Calculated properties

We ran r²SCAN on cubic Al2 C1 W3(3 2 1) in P4$_{1}$32 and found that its E$_{surf}$ is 2.39 J m-2.

We ran r²SCAN on tetragonal In2 S3 in I4$_{1}$/amd and found that its enthalpy of formation is -0.77 eV per atom. In experiments on it, the formation enthalpy is -355.8 kJ/mol (298 K).

When monoclinic Ag1 Ga1 Pd4 in C2/m is calculated with r²SCAN, the enthalpy of formation is -0.34 eV per atom.

We ran r²SCAN on hexagonal Fe1 Ni1 P1 in P-62m and found that its enthalpy of formation is -0.42 eV per atom.

We ran the study of adsorption in HSE06 (starting from r2SCAN+rVV10's structures) on the (0001) surface of SnSiTe3 in P-31m and found that its energy of adsorption of CO from the Heyd–Scuseria–Ernzerhof (HSE06) functional is 0.03 eV.

We ran r2SCAN+U on Gd2Mo2O7 in I41/a and found that its magnetic moment per atom is 1.64 Bohr magnetons per atom. When Gd2Mo2O7 (cubic pyrochlore, Fd-3m) is measured, the saturation moment per atom is 1.436 μB (powder, 2.5 K, magnetisation).

When trigonal La10 Mg1 O30 Ti7 in P3 is calculated with HSE06, the theoretical band gap is 3.80 eV.

When tetragonal La1 Pt1 Sc1 in P4/nmm is calculated with r2SCAN+rVV10, the ρ is 8.53 g/cm^3, the E$_{hull}$ (compound itself excluded from the hull) is -4 meV atom⁻¹, the E$_{coh}$ is 5.81 eV per atom and the DOS at the Fermi level is 1.04 per eV per atom.

We ran r2SCAN+rVV10 on tetragonal Ba3 S7 Ta2 in I4/mmm and found that its magnetic moment per atom is 0.00 Bohr magnetons per atom.

We ran r²SCAN on MgZn2Te3 in Cc and found that its m*$_{DOS}$,e is 0.15 m₀, its DOS effective mass m$_{d}$* for holes is 1.56 m₀, its minimum interband spacing to the next-higher band over near-edge electron states is 0.40 eV, its lightest principal electron mass is 0.15 m₀, its maximum directional electron effective mass is 0.16 m₀ and its energy separation between the CBM and the opposite-spin conduction band edge is 0.00 eV.

We ran r²SCAN on orthorhombic Cu2 Pb1 Tm2 in Cmmm and found that its modulus of rigidity is 34 GPa and its modulus of elasticity in tension is 89 GPa.

We ran r2SCAN+U on triclinic Bi3 La1 Ni4 O12 in P1 and found that its incompressibility is 136 GPa.

When hexagonal Ag1 Ba1(0001) in P6$_{3}$/mmc is calculated with r2SCAN+rVV10, the E$_{surf}$ is 0.29 J m-2.

When orthorhombic Mg1 S3 Zn2 in Cmc2$_{1}$ is calculated with r2SCANh, the cell volume per atom is 20.6 A^3/atom.

We ran r²SCAN on an isolated P solute atom in tetragonal Fe1 Ge5 Mn2 in P-4n2 and found that its P solution energy E$_{sol}$ is -0.08 eV, its P solution enthalpy at saturation is 1.26 eV and its V(cell with one P solute) − V(pristine cell) is 0.2 Å^3.

When tetragonal Hf5 Si4 in P4$_{1}$2$_{1}$2 is calculated with OFR2, the ρ is 10.61 g/cm^3.

We ran r²SCAN on anduoite (RuAs$_{2}$) and found that its r2SCAN electronic dielectric constant is 19.58.

We ran r²SCAN on the (11-1) surface of Au6InAl2 in C2/c and found that its E$_{surf}$ is 0.80 J m-2.

We ran r²SCAN on an isolated W solute atom in trigonal C2 Hf3 N1 in P-3m1 and found that its W solution energy E$_{sol}$ is 0.26 eV, its W solution enthalpy at saturation is 0.62 eV and its V(cell with one W solute) − V(pristine cell) is -5.1 Å^3.

We ran r2SCAN+rVV10 on orthorhombic Cl1 S1 Ti1(0 1 3) in Pmmn and found that its WF is 5.35 eV.

When orthorhombic Bi2 O5 Ti1 in Cmc2$_{1}$ is calculated with HSE06, the theoretical minimum direct band gap is 3.92 eV.

We ran r2SCAN, against HSE06's band edges on a nickel-for-aluminum substitution ($\mathrm{Ni_{Al}}$) in triclinic Al1 Cu2 In1 S3 Se1 in P1 and found that its donor ionization energy is 1.66 eV, its acceptor CTL w.r.t. VBM is 1.07 eV and its deepest defect energy level (above the VBM or below the CBM, whichever is closer) is 0.80 eV.

When rhombohedral Ca1 Mn1 O6 Zr2 in R3 is calculated with r2SCAN+U, the theoretical band gap is 3.92 eV.

We ran HSE06 on monoclinic Sb3 Se6 Y1 in P2$_{1}$/m and found that its theoretical minimum direct band gap is 1.23 eV and its theoretical SOC-corrected band gap is 1.11 eV.